Computed values

Crystal, Symmetry, Case, Theory, Remark, Formation enthalpy [eV atom⁻¹], measured
Pd2AgCu3, No. 123, -, HSE06 hybrid DFT, doubtful: it includes the strain energy of another functional's geometry, -0.1, -
Au3Cu8, No. 12, -, GGA-PBEsol, -, 0.0, -
Zr2InAl, P4/mmm, -, DFT-LDA, doubtful: it includes the strain energy of another functional's geometry, -0.4, -
RuIrCuAl, No. 99, -, MACE-MPA-0 (machine-learned potential), -, -0.2, -
UTi2O6, No. 12, -, optPBE-vdW, doubtful: it includes the strain energy of another functional's geometry, -3.4, "formation enthalpy -2978 kJ/mol (for the composition U₀.₉₇Ti₂.₀₃O₆, at 298 K, by oxide melt solution calorimetry)"
MnAu3, No. 139, -, DFT-LDA, doubtful: it includes the strain energy of another functional's geometry, 0.1, -
RhPt3, No. 139, -, MACE-MPA-0 (machine-learned potential), -, 0.0, -
RhPoBr, No. 12, "2D form, thickness 1 layer", BEEF-vdW, -, -0.4, -
SrLaPd2As2, No. 44, -, SevenNet-0 (machine-learned potential), -, -1.1, -
Sr4SbAsBr2, No. 119, -, HSE06 hybrid DFT, -, -1.7, -
UNi4Pt, R3m, -, GGA-PBEsol, -, -0.3, -
Cs2CdPb, No. 63, -, HSE06 hybrid DFT, -, -0.2, -